Simulation summary

Calculations on Ag3Cu (P4/mmm) with EAM (force field) yield a volume of 16.0 Å³/atom. Calculations on CuPbSb (P213) with DFT (r2SCAN) yield a volume of 23.9 Å³/atom. Calculations on sodium aluminate (I-42d) with HISS yield a volume of 12.1 Å³/atom. Calculations on VBrCl (P3m1) with r2SCAN+D3(BJ) (remark: not the ground state) yield a volume of 23.5 Å³/atom. With HISS, we obtain for ordered Ta0.5Nb0.5W5 (P-1) a volume of 16.0 Å³/atom. With rev-vdW-DF2, we obtain for Ag4IrCu (I422) a volume of 16.9 Å³/atom. Calculations on Mg2CdSc6In3 (C2/m) with DFT (r2SCAN) yield a volume of 22.3 Å³/atom. Calculations on indium oxide (C2/m) with PET-MAD-S 1.6+D3(BJ) (machine-learned potential) yield a volume of 12.1 Å³/atom. As measured, In2O3 (R-3c) has a volume of 12.61 Å³/atom (diffraction).